DFT results

[DFT (PBE)] Mn3SnC in R-3m: volume per atom = 12.1 Å³/atom
[r2SCAN+rVV10] Cs2TlNbTe4 in Fddd: formation energy from the elements = -0.79 eV atom⁻¹
[hybrid DFT (HSE06)] BaPbSiO3(SeO3) in P1: computed band-gap energy = 4.70 eV
[DFT (PBEsol)] Lu₂Se₃ in P2₁/m: net magnetization = 0.00 Bohr magnetons per atom
[DFT (r2SCAN)] PoOS in P4/nmm: density ρ = 8.53 g/cm^3, cohesive energy per atom = 3.14 eV atom⁻¹
[r2SCANh] Lu₈Na₃K₃O₁₅ in P3m1: formation energy from the elements = -3.14 eV atom⁻¹
[PBEsol+DMFT at 600 K, paramagnetic] ilmenite-type MnZnO₃, double counting: following, kelvin: 600: paramagnetic bandgap Eg calculated with DMFT = 2.4 eV, largest long-time local moment (z component, paramagnetic DMFT) = 3.0 μ_B, largest DMFT instantaneous on-site magnetic moment (z component) = 3.16 μ_B
[DFT (PBE)] UMgSn in I4/mmm: density ρ = 8.25 g/cm^3, energy relative to competing phases = 175 meV/atom, cohesive energy per atom = 3.60 eV atom⁻¹, total DOS at the Fermi energy = 1.47 per eV per atom
[DFT (r2SCAN)] CaLiBO₃ in P6̄: formation energy from the elements = -2.85 eV atom⁻¹
[hybrid DFT (HSE06)] PbBr₃ in Fm3̄m: formation energy from the elements = -0.54 eV atom⁻¹
[the learned potential PET-OMATPES, at its own relaxed structure and not DFT's] Ta3Ni4C2 in I4/mmm: volume after relaxation with a machine learning potential = 11.78 Å³/atom, formation energy from a machine learning potential at its own optimized geometries = -0.363 eV atom⁻¹, ΔE_MLIP vs. competing phases (all phases MLIP-relaxed) = 91 meV/atom
[r2SCAN+U+rVV10] WFeCl₆ in Cc: formation energy from the elements = -1.08 eV atom⁻¹
[r2SCAN, from the elastic constants] AlLiRb₂F₆ in Fm3̄m: vL (polycrystal) = 4.34 km/s, S-wave velocity VS of the polycrystalline aggregate = 2.12 km/s, θD from the elastic constants Cij = 270 K
[r2SCAN+U] Mn₃TeO₆ in R3̄: largest atomic magnetic moment = 4.19 μ_B, saturation magnetization = 0.00 T, FM stabilisation energy against the most favourable competing order = -15 meV per magnetic atom
[DFT (r2SCAN)] Hg₂Y₃ in P4/mbm: volume per atom = 27.3 Å³/atom
[HSEsol] zinc-blende CuBr: computed direct band gap = 2.08 eV, density ρ = 5.34 g/cm^3, energy relative to competing phases = -108 meV/atom; vs experiment: band gap = 3.07 eV (zinc blende, 0 K, direct), density = 5.05 g/cm³
[r2SCANh] NaY2NbO6 in R3: formation energy from the elements = -3.27 eV atom⁻¹
[DFT (r2SCAN)] PdNaAs in P6₃/mmc: formation energy from the elements = -0.37 eV atom⁻¹
[HSE06+D3] B3SeS4 in Pm: computed direct band gap = 2.29 eV, density ρ = 2.40 g/cm^3, energy relative to competing phases = 29 meV/atom
[DFT (r2SCAN)] Li₈N₂Te in I4₁md: volume per atom = 12.2 Å³/atom
[r2SCAN+rVV10] Al₃AgS₅ in P1: net magnetization = 0.00 Bohr magnetons per atom
[DFT (r2SCAN)] ZnLa₂O₂Cl₄ in P4̄m2: density ρ = 4.44 g/cm^3, energy relative to competing phases = 41 meV/atom, cohesive energy per atom = 5.00 eV atom⁻¹
[PBEsol+DMFT at 600 K with a fixed double counting] Co2NiZn in Pmma, double counting: fixed, kelvin: 600: DMFT magnetic-ion character of the band-edge states (lesser of the two edge values, 0 if there is no gap or a broad band defines it) = 0.0 %
[DFT (r2SCAN)] perovskite CaCsF₃: density ρ = 4.14 g/cm^3, energy relative to competing phases = -11 meV/atom, cohesive energy per atom = 4.82 eV atom⁻¹
[hybrid DFT (HSE06)] Be₂CaSb₂ in P3̄m1: formation energy from the elements = -0.38 eV atom⁻¹
[r2SCAN+rVV10] SiP2 in Pnnm: volume per atom = 16.0 Å³/atom; vs experiment: SiP2 (Pa-3): volume = 15.36 Å³/atom (diffraction)
[r2SCAN+rVV10] Cs₂O in Pnma: formation energy from the elements = -1.16 eV atom⁻¹; vs experiment: Cs2O (hexagonal, R-3m): formation enthalpy = -346 kJ/mol (298 K)
[DFT (r2SCAN)] NaHf2VF11 in C2/m: formation energy from the elements = -3.76 eV atom⁻¹
[DFT (r2SCAN)] BaTe2 in Pa-3: computed direct band gap = 1.82 eV
[hybrid DFT (HSE06)] BiBaNa in F4̄3m: computed direct band gap = 1.59 eV
[DFT (r2SCAN)] Si in P3₁21: density ρ = 2.26 g/cm^3, energy relative to competing phases = 103 meV/atom, cohesive energy per atom = 4.56 eV atom⁻¹; vs experiment: Si (Fd-3m): cohesive energy = 4.63 eV per atom (experimental); Si (phase not stated): density = 2.33 g/cm³ (p+ diffused layer)
[DFT (PBE)] CsSO₃ in P6₃mc: volume per atom = 22.6 Å³/atom; vs experiment: volume = 20.19 Å³/atom (diffraction)